| Compound | Space group | System | observed | Functional | Remark | Result |
|---|---|---|---|---|---|---|
| HfTiSrBaO₆ | I4̄ | biaxial ε_∥ = +2%, (110) plane | - | GW (G0W0@PBEsol) | - | calculated minimum direct band gap 4.202 eV |
| Li2PdH4 | I4/mmm | - | - | PBE | - | G_H 12.51 GPa; Hill-averaged Young's modulus 32.93 GPa; single-crystal elastic constant C11 82.77 GPa; single-crystal elastic constant C12 6.16 GPa; single-crystal elastic constant C13 6.51 GPa |
| Co₃Fe | Pm3̄m | - | - | r2SCAN | without LO-TO splitting | highest Γ-point phonon frequency 313 1/cm |
| strontium hydride fluoride | F4̄3m | biaxial ε_∥ = +0.75%, (001) plane | - | PBEsol | - | softest optical mode frequency at q = 0 (negative if unstable) 216.8 1/cm; mean high-frequency relative permittivity 2.820 |
| BeLiAs | P4/nmm | biaxial ε_∥ = +2.25%, (110) plane | unstrained BeLiAs (P4/nmm): a = 3.749, c = 6.219 Å (diffraction); unstrained BeLiAs (ZrSiS type, P4/nmm): density 3.41 g/cm³ (single crystal) | PBE | - | a-axis length 3.751 Å; lattice parameter c 6.338 Å; density 3.387 g/cm³; average nearest-neighbor distance 2.466 Å; smallest first-neighbour distance of lithium 2.715 Å; first-shell Li bond distance (max.) 2.893 Å |
| alpha-quartz silicon dioxide | - | - | volume 12.56 Å³/atom (diffraction) | non-SCC DFTB (tight binding) | - | atomic volume 12.3 Å³ per atom |
| sarcopside-type Ni₃P₂O₈ | - | uniaxial strain ∥ [010]: +3% | - | LDA+U | - | magnetic moment per atom 0.46 μB/atom |
| HZO | Pc | biaxial ε_∥ = -3%, (001) plane | - | PET-MAD-S 1.6 (machine-learned potential) | - | atomic volume 10.8 Å³ per atom |
| AlGa | Aem2 | - | - | MACE-MPA-0 (machine-learned potential) | - | G_H 15.84 GPa; Hill-averaged Young's modulus 43.52 GPa; Poisson's ratio ν_H in the Hill approximation 0.374; longitudinal wave velocity of the polycrystalline aggregate 4.399 km s⁻¹; S-wave velocity of the polycrystalline material 1.976 km s⁻¹; elastic Debye temperature θ_D 245.3 K |
| AlInPAs | Pmm2 | - | - | r²SCAN0 | - | calculated minimum direct band gap 2.515 eV |
| SiGe | P3m1 | uniaxial strain ∥ [11̄00]: +0.5% | - | Tersoff (force field) | - | energy relative to the unstrained structure 0.242 meV/atom; stress along the uniaxial loading direction (positive for tension) 0.727 GPa |
| anatase-type zirconium oxide | - | biaxial ε_∥ = +1.5%, (001) plane | - | SCAN | - | energy relative to the unstrained structure 5.167 meV/atom; average of the two in-plane principal stresses (tension taken as positive) 4.070 GPa |
| ZnMgO₂ | R3̄m | - | - | PBEsol | - | density 5.303 g/cm³; average nearest-neighbor distance 2.111 Å |
| Sb₂CO₅ | Imm2 | at p = 3 GPa | - | LDA | - | atomic volume 12.2 Å³ per atom |
| IrCo | R-3m | - | - | PBE | not the ground state | enthalpy of formation 0.04 eV/atom |
| Zn₂CdMgO₄ | Pm | biaxial ε_∥ = +0.8%, (001) plane | - | SevenNet-l3i5 (machine-learned potential) | - | atomic volume 13.5 Å³ per atom |
| PtZrS₄ | P2/m | uniaxial strain ∥ [010]: +2.4% | - | PBE+D3(BJ) | - | calculated minimum direct band gap 0.854 eV |
| MoAg6 | Fm-3m | -0.5% uniaxial strain along [111] | - | PBEsol | - | magnetic moment per atom 0.58 μB/atom |
| Ti₃HfO₈ | Cm | biaxial ε_∥ = -1.5%, (100) plane | - | PW91 | doubtful | hole effective mass (harmonic mean over directions) 3.402 m₀ |
| tantalum metal | Im3̄m | - | volume 18.01 Å³/atom (diffraction) | PBE | - | atomic volume 18.3 Å³ per atom |
| WMoSSe3 | P3m1 | +4.5% shear strain between [1-100] and [11-20] | - | GFN1-xTB (tight binding) | - | calculated E_g 1.23 eV |
| Cr₄Y₂Ca₆O₁₅ | C2 | - | - | PBE+U | - | magnetic moment per atom 0.00 μB/atom |
| SnNaS₂ | P4/mmm | - | - | PBEsol | - | atomic volume 20.6 Å³ per atom |
| AlIn₆P₅As₂ | R3m | +3% biaxial strain in (0001), no Poisson relaxation | - | LAK | - | effective mass of electrons 0.09 m₀ |
| InGaPAs | Cm | - | - | PBEsol | - | calculated minimum direct band gap 0.338 eV |
| GaAl₂InAs₃Sb | P1 | ordered P1 structure with 54% unlike-atom pairs | - | PBEsol | doubtful: it relaxed to a cell whose proportions differ from the given one's by over 8% | energy difference ΔE with respect to the Cm arrangement having 54% dissimilar-atom pairs -4.915 meV/atom |
| bismuth antimonide | R3m | uniaxial strain ∥ [0001]: +4.5% | - | MACE-MPA-0 (machine-learned potential) | doubtful: it relaxed to a cell whose proportions differ from the given one's by over 8% | energy relative to the unstrained structure 3.565 meV/atom; stress along the uniaxial loading direction (positive for tension) 0.751 GPa |
| SnTiPb₂O₆ | P4/mmm | - | - | MACE-MPA-0 (machine-learned potential) | without LO-TO splitting | highest Γ-point phonon frequency 725 1/cm |
| vacancy-ordered double perovskite Cs2TeCl6 | Fm-3m | -1.6% uniaxial strain along [110] | - | PBE | doubtful | effective mass of electrons 0.73 m₀ |
| YTiGe | P4/nmm | +1.2% biaxial strain in the (001) plane | unstrained YTiGe (P4/nmm): volume 20.85 Å³/atom (diffraction) | MACE-MPA-0 (machine-learned potential) | - | atomic volume 21.2 Å³ per atom |
| SiGe7 | Cm | at 4 GPa | - | GFN1-xTB (tight binding) | - | DOS within ~0.2 eV of E_F 0.048 states/eV per atom |
| ScYAl2O6 | P-3m1 | -0.8% biaxial strain in the (11-20) plane | - | SevenNet-l3i5 (machine-learned potential) | - | atomic volume 11.2 Å³ per atom |